First-principles data

Compound, Space group, System, Functional, Remark, Result, observed
C4H12I2CuN20, "P4nc, #104", -, SevenNet-l3i5+D3(BJ) (machine-learned potential), doubtful: it relaxed to a cell whose proportions differ from the given one's by over 8%, formation energy -0.05 eV/atom, -
Co5Pd4, I4/mmm, -, PET-OMat-S (machine-learned potential), -, average volume per atom 13.0 Å3/atom, -
Ta2Ni5Pd5, "Pmmm, #47", -, LDA (VWN), -, DOS within ~0.4 eV of EF 0.782 states/eV per atom, -
FePtPd3Ir3, Pmm2, spins up-up-down, DFT (r2SCAN), -, DOS within ~0.4 eV of EF 0.983 states/eV per atom; spin polarization P close to the Fermi level 1.26 %; largest on-site spin moment 3.484 Bohr magnetons, -
ZrSn2S2Se4, "Cm, #8", -, DFT-LDA, doubtful: the gap is so narrow that the bands may be inverted, CBM effective mass 0.95 m₀, -
Sc2Ni4AlSi3, "P-4m2, #115", -, MS-PBEl, -, DOS within ~0.2 eV of EF 0.558 states/eV per atom, -
C18H8N4O2, C2/m, +1% uniaxial strain along [100], rVV10, doubtful, harmonic mean of the directional hole effective masses 1.856 m₀, -
W2Ru5Al, Amm2, on the lattice of W2Ru5Co, HSE12, -, computed Eg 0.00 eV, -
Ba5Ga5Ge, "P-6m2, #187", -, DFT (PBEsol), -, DOS within ~0.4 eV of EF 0.462 states/eV per atom, -
VRuCu2, "P4/mmm, #123", -, PET-OMat-S (machine-learned potential), -, incompressibility 198 GPa, -
PbInAsSe, "R3m, #160", -, DFT-LDA, doubtful: it includes the strain energy of another functional's geometry, formation energy -0.12 eV/atom, -
CN6O, "Pnma, #62", at 1 GPa, r2SCAN+D3(BJ), -, computed direct band gap 3.851 eV, -
C22F14, "C2/m, #12", at 2 GPa, HSE06+D3, -, computed Eg 3.01 eV, "C22F14 (P21/c): optical gap 1.78 eV (film, spectroscopic ellipsometry)"
ordered Mg0.5Zn0.5O, "Cm, #8", -1.6% biaxial strain in the (001) plane, PET-OMat-S (machine-learned potential), -, average volume per atom 12.1 Å3/atom, -
C16F8I2, "P21/c, #14", -, r2SCAN+D3(BJ), doubtful, CBM effective mass 2.55 m₀, -
SnCu2SeS2, "C2/m, #12", -, PET-OMat-S (machine-learned potential), doubtful: it relaxed to a cell whose proportions differ from the given one's by over 8%, GH 13.97 GPa; Young's modulus E in the Hill approximation 30.71 GPa; Poisson's ratio (Voigt–Reuss–Hill average) 0.099; isotropic aggregate VP 2.515 km s⁻¹; transverse sound velocity vt of the polycrystalline aggregate 1.678 km s⁻¹; ΘD (elastic) 195.8 K, -
Ca3Mg6Sb2PAs3, "P31m, #157", -, hybrid DFT (HSE06), -, computed Eg 1.74 eV, -
L10 MnPd, P4/mmm, -, rSCAN, -, DOS within ~0.4 eV of EF 0.332 states/eV per atom; largest on-site spin moment 4.127 Bohr magnetons, "MnPd (CuAuI type, P4/mmm): ordered moment 4.4 μB (for Mn, 298 K, neutron diffraction)"
HfSn2SSe5, "P3m1, #156", +0.75% uniaxial strain along [1-100], rev-vdW-DF2, doubtful, CBM effective mass 0.40 m₀, -
Rh8FeCo, "Cmmm, #65", -, PBEsol+DMFT, -, computed Eg 0.00 eV, -
MgS, "P63mc, #186", started as P63mc, DFT (PBEsol), -, relative total energy (P3m1 phase taken as zero) -2.08 meV/atom, -
Au3Ga, "R3, #146", -, DFT (PBEsol), -, formation energy -0.11 eV/atom, -
pyrite-type SnO2, -, +3.38% shear strain between [110] and [001], DFT (PBEsol), -, CBM effective mass 0.13 m₀, unstrained SnO2 (P42/mnm): electron mass 0.3 m_e (density-of-states)
UAsSb, P4/nmm, -, PBEsol+D3(BJ), -, DOS within ~0.4 eV of EF 1.931 states/eV per atom; largest on-site spin moment 1.606 Bohr magnetons, -